{"compound": "Tl2Hg2Ba", "space_group": "I4/mmm, No. 139", "observed": "Tl2Hg2Ba (P42/mnm): volume = 29.02 Å³/atom (293 K, diffraction)", "method": "DFT (r2SCAN)", "volume [Å³/atom]": 31}
{"compound": "Tl2CoFeO6", "space_group": "R3", "method": "r²SCAN+U", "volume [Å³/atom]": 11}
{"compound": "tetragonal Ni2BaP4", "method": "DFT (r2SCAN)", "volume [Å³/atom]": 18}
{"compound": "MgBe4S5", "space_group": "C2", "method": "DFT (r2SCAN)", "volume [Å³/atom]": 16}
{"compound": "BeSrSiO4", "space_group": "R3, No. 146", "method": "DFT (r2SCAN)", "volume [Å³/atom]": 13}
{"compound": "LuCuSe2", "space_group": "P3m1", "method": "r²SCAN+rVV10", "volume [Å³/atom]": 22}
{"compound": "TaSnO3F", "space_group": "Cc, No. 9", "method": "DFT (r2SCAN)", "volume [Å³/atom]": 14}
{"compound": "Sr3Ge2N2", "space_group": "P21/m", "observed": "volume = 22.34 Å³/atom (diffraction)", "method": "r²SCAN+rVV10", "volume [Å³/atom]": 22}
{"compound": "Ca7GeN6", "space_group": "Pbcn, No. 60", "observed": "volume = 15.71 Å³/atom (200 K, diffraction)", "method": "DFT (r2SCAN)", "volume [Å³/atom]": 16}
{"compound": "AuLi5K4", "space_group": "I4/mmm, No. 139", "method": "DFT (r2SCAN)", "volume [Å³/atom]": 39}
{"compound": "PdCdF4", "space_group": "I4/mcm, No. 140", "method": "DFT (r2SCAN)", "volume [Å³/atom]": 13}
{"compound": "Li4PdH4", "space_group": "P4/nmm", "method": "DFT (r2SCAN)", "volume [Å³/atom]": 9}
{"compound": "MgLiSb", "space_group": "P6_3mc, No. 186", "method": "hybrid DFT (HSE06)", "volume [Å³/atom]": 24}
{"compound": "Hf2AuBe2", "space_group": "P4/mbm", "method": "DFT (r2SCAN)", "volume [Å³/atom]": 15}
{"compound": "Sn5Co6Y3", "space_group": "Immm, No. 71", "method": "DFT (r2SCAN)", "volume [Å³/atom]": 19}
{"compound": "post-perovskite IrCaO3", "observed": "volume = 11.34 Å³/atom (298 K, diffraction)", "method": "DFT (r2SCAN)", "volume [Å³/atom]": 11}